First-principles data

1. NbNO [I4_1md], +3% biaxial strain in the (001) plane: HSE06@PBE calculated minimum vertical band gap 2.698 eV; vs experimental value: NbNO (P21/c): band gap 2.1 eV (film)
2. ordered Ga0.5Al0.5As [P3m1]: GW (G₀W₀@PBE) calculated minimum vertical band gap 1.520 eV